Simulation summary

According to DFT-PBE, the lanthanum bismuth aluminum oxide LaBiAl2O6 in P4/nbm has a density of 7.463 g/cm³, a mean distance to the nearest neighbour of 2.033 Å, a lattice constant a of 5.376 Å and a lattice constant c of 7.666 Å.

At the DFT-PBEsol level, a sheet of MoSe2 shows a mean distance to the nearest neighbour of 2.524 Å, a height between the outermost atoms of 3.727 Å, a lattice constant a of 3.226 Å, a lattice constant b of 5.891 Å and a mean distance from the Se site to its 3 nearest neighbours of 2.549 Å.

At the SevenNet-l3i5+D3(BJ) (machine-learned potential) level, MgTaNbO6 in P-421m (remark: without LO-TO splitting) shows a highest zone-center phonon of 854 cm-1.

At the r2SCAN+SOC level, LiCo2GaO4 in C2/m (at 4 GPa) shows a calculated band gap of 0.0 eV.

According to PET-OMAD-S (machine-learned potential), CdZn2S3 in P3m1 has an elastic constant C44 of 22.78 GPa, a Poisson's ratio (Hill average) of 0.329, a longitudinal speed of sound in a polycrystal of 4.822 km/s, a transverse speed of sound in a polycrystal of 2.435 km/s and an elastic Debye temperature of 294.7 K.

At the DFT-PBEsol level, a 2D slab of vanadium tin sulfide V3SnS8 shows a mean distance to the nearest neighbour of 2.383 Å, a height between the outermost atoms of 2.894 Å, a lattice constant a of 6.706 Å and a mean distance from the V site to its 6 nearest neighbours of 2.372 Å.

According to PBE+U, Mn3B2HfO8 in Pmc2_1 has a calculated gap between filled and empty bands at the mesh's k-points, which can be wider than the band gap (0 if under 0.1 eV) of 2.76 eV.

At the DFT-PBEsol level, CaCdZnO3 in P3m1 shows an electron effective mass of 0.20 m_e.

At the PW91 level, the cadmium zinc telluride Cd2ZnTe3 in Imm2 (-2% biaxial strain parallel to (010)) shows a calculated band gap of 0.8 eV.

According to DFT-PBEsol, L10 FePt in P4/mmm has a longitudinal speed of sound in a polycrystal of 4.952 km/s, a transverse speed of sound in a polycrystal of 2.664 km/s and an elastic Debye temperature of 372.8 K. In experiments on FePt (L1_0, P4/mmm), the Debye temperature is 340 K (correlated Debye model).

At the WC level, Al5BN6 in P3m1 shows a calculated band gap of 4.3 eV.

According to DFT-r2SCAN, W4MoC5 in Cm (-2% uniaxial strain along [010]) has a density of states within about 0.2 eV of the Fermi level of 0.145 states/eV per atom, an energy relative to the unstrained cell of 8.799 meV/atom and a uniaxial stress, positive in tension of -13.47 GPa.

According to DFT-PBEsol, the magnesium cadmium zinc oxide Mg2CdZnO4 in P4mm (+0.8% [110] uniaxial strain) has a lowest optical phonon at the zone centre (negative if imaginary) of 91.26 cm⁻¹.

According to DFT (LDA), the cadmium mercury zinc selenide CdHgZnSe3 in Imm2 has a volume of 26 Å³/atom.

According to DFT-PBEsol, KSrCO3F in P-6m2 (-1% biaxial strain parallel to (0001)) has a volume of 16 Å³/atom. When unstrained KSrCO3F (P-6m2) is measured, the volume is 16.07 Å³/atom (293 K, diffraction).

According to DFT-PBE, Si2CGe in P3m1 (+1% biaxial strain parallel to (0001)) has a density of states within about 0.4 eV of the Fermi level of 0.213 states/eV per atom.

According to DFT-PBE, the indium gallium aluminum oxide InGaAl2O6 in R3 ((10-10) plane strained biaxially by -3%, remaining dimensions unchanged) has an electron effective mass of 0.31 m_e.

At the PET-MAD-S 1.6 (machine-learned potential) level, Ga2AlInO6 in R3 (at 2 GPa) shows a volume of 10 Å³/atom.

At the DFT-PBE level, FeCoPdNi in Pmmm (-3% uniaxial strain along [010]) shows a density of states within about 0.2 eV of the Fermi level of 0.706 states/eV per atom, a spin polarisation near the Fermi level of -59.63 %, a largest spin moment on one atom of 2.922 μB, an energy relative to the unstrained cell of 4.112 meV/atom and a uniaxial stress, positive in tension of -3.432 GPa.

At the GW (G0W0@PBEsol) level, MoSSe in P-6m2 (-1.6% [1-100] uniaxial strain) shows a calculated smallest direct gap of 1.470 eV.

At the DFT-PBEsol level, the hafnium tantalum niobium nitride HfTaNbN3 in I4mm (remark: doubtful: it includes the strain energy of another functional's geometry) shows a formation energy of -1.4 eV/atom.

At the DFT (LDA) level, a 2D slab of sodium gallium selenide NaGaSe2 shows a density of states within about 0.2 eV of the Fermi level of 1.244 states/eV per atom.

At the DFT-r2SCAN level, the zirconium carbide ZrC in P6_3mc shows a volume of 16 Å³/atom. In the lab, ZrC (Fm-3m) shows a volume of 12.98 Å³/atom (298 K, diffraction).

According to AM05, AgCu2Al2 intermetallic in R3m has a density of states within about 0.2 eV of the Fermi level of 0.297 states/eV per atom.

According to revTPSS, Ag2In intermetallic in P6_3/mmc (at a pressure of 6 GPa) has a calculated band gap of 0.0 eV.

At the MACE-MPA-0 (machine-learned potential) level, SnCSi2O8 in C2 (-0.75% biaxial strain parallel to (001)) shows a volume of 13 Å³/atom.

According to DFT-PBE, B2NP in R3m has a volume of 9 Å³/atom.

According to DFT-PBEsol, RuCoAl2 intermetallic in P4/mmm ([110]–[001] shear strain: +2.25%) (remark: without LO-TO splitting) has a highest zone-center phonon of 388 cm-1.

According to PET-OMAD-S (machine-learned potential), B2 W0.5Mo0.5 (-4.5% [111] uniaxial strain) has a lowest optical phonon at the zone centre (negative if imaginary) of 181.8 cm⁻¹.

According to PET-OMat-S (machine-learned potential), HfSi2O6 in C222 ([001]–[100] shear strain: +4.5%) has an energy relative to the unstrained cell of 1.534 meV/atom and a shear stress of 0.918 GPa.

According to Stillinger-Weber (force field), Zn4S3Se in P3m1 (at 3 GPa) has a volume of 20 Å³/atom.

According to DFT-PBEsol, a 2D slab of CuCdAsBr (fixed CuZnAsBr cell) has a density of states within about 0.2 eV of the Fermi level of 0.238 states/eV per atom.